Calculated properties

When SnGa4Sb2Te in #121 is calculated with r²SCAN, the net spin moment is 0.00 Bohr magnetons per atom.
We ran r2SCAN+rVV10, for the best-conducting or the mean polarisation on La2InBi4 in P-4m2 (remark: above a zero of ε1 at 1.33 eV that is too damped to count) and found that its lowest plasmon energy for the most conductive or the average polarisation is 12.51 eV.
When W7Ti in #229 is calculated with r²SCAN, the crystallographic density Dx is 17.51 g/cc, the decomposition energy ΔEd (compound minus competing phases) is 7 meV/atom, the cohesion energy is 7.62 eV/atom and the density of states at the Fermi level is 0.31 per eV per atom.
We ran r²SCAN on ZnBa in #62 and found that its crystallographic density Dx is 4.83 g/cc, its decomposition energy ΔEd (compound minus competing phases) is 12 meV/atom, its cohesion energy is 1.93 eV/atom and its density of states at the Fermi level is 0.90 per eV per atom.
When HfSc2S4 in #65 is calculated with r2SCAN with the coupling to phonons, the r2SCAN Sommerfeld coefficient is 11.87 mJ/(mol K²).
When LTT NiLa2O4 is calculated with r2SCAN+U, at 300 K with vibrations, the V(300 K) from r2SCAN+U including phonons is 13.83 Å³ per atom. When NiLa2O4 (P42/ncm) is measured, the volume is 13.51 Å³/atom (diffraction).
When ordered Zr0.25Ti0.75As in #156 is calculated with linear response in PBEsol, the electron-phonon coupling parameter λel-ph is 0.177.
We ran r²SCAN on Cu2ZnSiSe3S in Cm and found that its r2SCAN-BTE phonon thermal conductivity at 300 K, maximised over all directions is 5.41 W/(m·K).
We ran r²SCAN on Hg-1212 (Hg1212) and found that its crystallographic density Dx is 6.40 g/cc, its decomposition energy ΔEd (compound minus competing phases) is 0 meV/atom and its cohesion energy is 4.50 eV/atom.
When VSnO4 in #65 is calculated with HSE (remark: without scattering by spins), the phonon thermal conductivity along a at 300 K from the BTE with HSE06 force constants is 18.56 W/(m·K), the κL along b at 300 K (BTE, HSE06) is 13.15 W/(m·K), the BTE-predicted c-direction phonon thermal conductivity κph at 300 K in HSE06 is 24.10 W/(m·K), the orientation-averaged phonon thermal conductivity at 300 K excluding phonon-isotope scattering (BTE with the HSE06 hybrid functional) is 18.88 W/(m·K) and the lattice contribution to the thermal conductivity at 300 K, maximum over all directions (Boltzmann transport, HSE06) is 24.10 W/(m·K).
We ran r2SCAN+rVV10 on the (3 3 1) surface of K2Te (potassium telluride) in #225 and found that its γ_surf is 0.27 J m-2.
When In2AuCa in #63 is calculated with r²SCAN, the bulk modulus K is 64 GPa.
When CdSr2As2 in #36 is calculated with r²SCAN, the net spin moment is 0.00 Bohr magnetons per atom.
When hexagonal SnMn3 in #194 is calculated with r²SCAN, the net spin moment is 0.00 Bohr magnetons per atom.
When the (1 1 0) surface of GaMg2AsN4 in #31 is calculated with r²SCAN, the γ_surf is 1.46 J m-2.
We ran G0W0@PBEsol on Mg2InN in P63/mmc (start: PBEsol) and found that its τe at 2 eV (G₀W₀, PBEsol starting point) is 6.7 fs, its electron inelastic mean free path at 2 eV (G0W0 on top of PBEsol) is 9.5 nm, its G0W0/PBEsol hot-hole lifetime at 2 eV is 6.3 fs, its hole λ_inel (2 eV, G₀W₀ on PBEsol) is 2.7 nm and its electron inelastic mean free path at 5 eV (G0W0 on top of PBEsol) is 1.8 nm.
When Sr2Zn7Al in P-4m2 is calculated with r2SCAN, for the best-conducting or the mean polarisation, the lowest plasmon energy for the most conductive or the average polarisation is 11.07 eV.
We ran AMSET without the carriers' screening of phonons (r2SCAN's bands fitted to HSE06's, with spin-orbit coupling) on Sr3P4 in #43 and found that its fraction of electron scattering due to polar phonons in the pure crystal at 600 K is 95 %, its AMSET peak σS² along the most favourable axis divided by σS² along the least favourable axis at equal n-type doping and 600 K is 4.3, its maximum n-type power factor along the best axis at 600 K (AMSET) is 16.3 μW/(cm K²), its electrical conductivity at an electron concentration of 10¹⁹ cm⁻³ and 600 K (AMSET) is 14 S/cm and its AMSET carrier mobility at an n-type doping level of 10¹⁹ cm⁻³ and T = 600 K is 9 cm2/V·s.
We ran HSE on In2GeTe in #122 and found that its calculated electronic band gap is 0.50 eV.
When MnLi4GeO6 in #5 is calculated with r2SCAN+U, the net spin moment is 0.00 Bohr magnetons per atom.
We ran r²SCAN on WYN2 in #2 and found that its V/N is 11.8 Å³ per atom.
When Ni13Co3 in #38 is calculated with r²SCAN, the calculated electronic band gap is 0.00 eV.
We ran r2SCAN+rVV10 on Th4GeAs3 in #221 and found that its V/N is 27.2 Å³ per atom.
When Y2MnFeO6 in P21/c is calculated with r2SCAN+U (remark: without LO-TO splitting), the highest Γ-point phonon frequency is 638 cm-1.
When InZr3 in #221 is calculated with r2SCAN, for the best-conducting or the mean polarisation (remark: above a zero of ε1 at 0.60 eV that is too damped to count), the lowest plasmon energy for the most conductive or the average polarisation is 15.84 eV.
When Sn7Ir5 in #107 is calculated with r²SCAN, the modulus of elasticity in shear is 68 GPa and the E-modulus is 179 GPa.
We ran r²SCAN on orthorhombic zinc monoantimonide in #61 and found that its EPC constant λ at a p-type doping level of 0.1 holes/atom (r2SCAN) is 0.55, its logarithmic average phonon frequency ω_log at 0.1 holes per atom in r2SCAN is 10.2 meV, its superconducting Tc from an anisotropic r2SCAN calculation at a hole concentration of 0.1 per atom is 1.8 K and its r2SCAN-calculated critical temperature for superconductivity at a hole doping level of 0.1 per atom is 1.8 K.
When arsenopyrite-type FeAsTe is calculated with AMSET without the carriers' screening of phonons (r2SCAN's bands fitted to HSE06's, with spin-orbit coupling), the μn at 300 K from AMSET is 46 cm2/V·s, the maximum n-type power factor at 300 K (AMSET) is 56.0 μW/(cm K²), the n-type Seebeck coefficient S (10¹⁹ cm⁻³, 300 K, AMSET) is -468 μV/K, the peak dimensionless figure of merit for electron carriers at 300 K with an assumed phonon thermal conductivity κph is 0.83, the μe (AMSET, 300 K, second-best axis) is 52 cm2/V·s and the polar optical phonon scattering rate of electrons in the pure crystal at 300 K is 22.1 per ps.
When In3Na2Ge in #8 is calculated with r²SCAN, the √⟨v_F²⟩ is 7.51 10⁵ m/s, the plasma frequency ωp along a is 3.21 eV, the b-axis plasma energy ħω_p is 4.32 eV and the c-axis plasma frequency is 3.28 eV.
When InZnSbTe in #160 is calculated with derived from AMSET without the carriers' screening of phonons (r2SCAN's bands fitted to HSE06's, with spin-orbit coupling), and from the phonons' Boltzmann equation (r2SCAN+rVV10), the figure of merit zT at 600 K and optimal hole doping, with κl scaled from its 300 K value is 0.175.
When Ti3CBi in #63 is calculated with r2SCAN, with independent particles, the 193 nm k value of the film is 2.44, the n_film(193 nm) is 1.46 and the thickness for OD 3 at 193 nm is 44 nm.
We ran HSE on Zn2SrO3 in #71 and found that its net spin moment is 0.00 Bohr magnetons per atom.